Computed values

r2SCAN, harmonic run on orthorhombic Na₂HfO₃ (#71) finished: r2SCAN-calculated lowest optical vibrational frequency at Γ (minus sign for imaginary modes) = 77 1/cm, maximum Γ-point phonon frequency ω_max (r²SCAN, no non-analytic term correction) = 582 1/cm, r2SCAN frequency of the softest cell-doubling mode (imaginary shown as negative) = 24 1/cm, most negative vibrational frequency with the r2SCAN meta-GGA (0 if all frequencies are real) = 0 1/cm, highest r2SCAN phonon frequency = 663 1/cm, mode-averaged phonon frequency ω_avg from the r2SCAN meta-GGA = 317 1/cm
r2SCAN+rVV10 run on RbTlNi4S4 (P4/mmm) finished: calculated energy band gap = 0.0 eV
r2SCAN0 run on cubic Li₂O (#225) finished: calculated energy band gap = 7.9 eV [experiment: band gap = 8.0 eV (single crystal)]
r²SCAN run on Ca2FeCdSn2 (P4/nmm) finished: calculated energy band gap = 0.0 eV
r2SCAN+rVV10 run on Tl2PbGeTe4 (I-42m) finished: D_calc = 7.52 g/cm³, signed distance to the hull of all other phases (positive above) = 30 meV atom⁻¹, E_coh = 3.01 eV per atom
r²SCAN run on tetragonal Cu₃MnFeS₄ (#121) finished: calculated energy band gap = 0.0 eV
GGA-PBE run on trigonal Cu₂B₂S₃ (#157) finished: net magnetization = 0.0 μB per atom
r²SCAN run on trigonal KNi₂SnAs (#156) finished: net magnetization = 0.0 μB per atom
r2SCAN+U run on tetragonal CsMn₂F₆ (#119) finished: net magnetization = 0.0 μB per atom
HSE06+D3 run on Nb4O5I10 (C2) finished: V/N = 29 Å³/atom
r²SCAN run on tetragonal Mg₅Ag (#140) finished: V/N = 22 Å³/atom
r²SCAN run on orthorhombic Ni₆B (#68) finished: net magnetization = 0.3 μB per atom
r²SCAN run on Cr4MnGaSi2 (I4/mcm) finished: net magnetization = 0.3 μB per atom
r2SCAN+U run on orthorhombic FeClF₂ (#20) finished: net magnetization = 0.0 μB per atom
r2SCAN+rVV10 run on monoclinic SrB₂O₄ (#5) finished: G-modulus = 39 GPa, Young's modulus (Y) = 101 GPa
GGA-PBE run on hexagonal KBaSb (#194) finished: V/N = 40 Å³/atom
r2SCAN+U run on K2LiCrCl6 (P-3m1) finished: D_calc = 2.35 g/cm³, signed distance to the hull of all other phases (positive above) = -9 meV atom⁻¹
PBEsol+DMFT at 600 K with a fixed double counting, paramagnetic run on trigonal Ba₂CoRuO₆ (#164), double counting: fixed, kelvin: 600 finished: DMFT spectral gap in the paramagnetic state = 0.3 eV, maximum persistent local magnetic moment along one axis in the paramagnetic state (DMFT) = 1.9 Bohr magnetons, largest DMFT instantaneous on-site magnetic moment (z component) = 2.31 Bohr magnetons
GGA-PBE run on Mg4Bi3 (R3c) finished: D_calc = 6.46 g/cm³, signed distance to the hull of all other phases (positive above) = 49 meV atom⁻¹, E_coh = 2.11 eV per atom, electronic DOS g(EF) = 0.62 per eV per atom
optB86b-vdW run on NaYSn (P63/mmc) finished: V/N = 26 Å³/atom
DD-r2SCANH with spin-orbit coupling run on cubic NaRhO₂ (#227) finished: calculated energy band gap = 3.5 eV [experiment: NaRhO2 (R-3m): band gap = 1.8 eV (298 K, UV-vis diffuse reflectance)]
r2SCANh run on orthorhombic Sr₂PdH₄ (#62) finished: calculated Eg^dir = 2.80 eV, D_calc = 4.70 g/cm³, signed distance to the hull of all other phases (positive above) = -18 meV atom⁻¹
r²SCAN run on rhombohedral Ba₃V₂O₈ (#166) finished: D_calc = 5.16 g/cm³, signed distance to the hull of all other phases (positive above) = -141 meV atom⁻¹, E_coh = 6.08 eV per atom [experiment: density = 5.2 g/cm³ (Sr3(PO4)2 type, single crystal, X-ray density, X-ray diffraction)]
r2SCAN+U run on monoclinic Li₂CoFe₃O₆ (#12) (remark: the magnetic order is undecided) finished: net magnetization = 0.9 μB per atom